First-principles data

* monoclinic ruthenium silicide (Ru2Si) in C2/m, no. 12, (001) facet, 21.7 Å slab: HSE12s density of states within about 0.2 eV of the Fermi level 0.426 states/eV per atom
* LaPdBi2 in P4/nmm: BLYP density of states within about 0.2 eV of the Fermi level 0.664 states/eV per atom
* ilmenite-type cobalt titanium trioxide: PBEsol density of states within about 0.2 eV of the Fermi level 0.671 states/eV per atom, spin polarisation near the Fermi level -100 %, largest spin moment on one atom 2.509 μB; vs lab value: ordered moment = 3.08 μB (for Co, at 1.5 K, by neutron diffraction, on a powder)
* Hf2Co2Zn, (010) film, about 10 Å thick (on the ordered crystal's own axes): rev-vdW-DF2 density of states within about 0.2 eV of the Fermi level 0.817 states/eV per atom
* monoclinic Rh-Ga compound Rh2Ga5 (001) surface in C2/c, no. 15, 10.7 Å slab: HSE06 density of states within about 0.2 eV of the Fermi level 0.230 states/eV per atom
* orthorhombic Au-Al compound Au4Al (010) surface in Cmmm, no. 65, 19.5 Å slab: MS-B86bl density of states within about 0.2 eV of the Fermi level 0.304 states/eV per atom
* rhombohedral Ta-Mo compound Ta5Mo2 (0001) surface in R-3m, no. 166, 19.5 Å slab: TM density of states within about 0.2 eV of the Fermi level 1.103 states/eV per atom
* monoclinic La-In-Ga compound La3In2Ga2 (010) surface in C2/m, no. 12, 8.3 Å slab: PBEsol density of states within about 0.2 eV of the Fermi level 0.945 states/eV per atom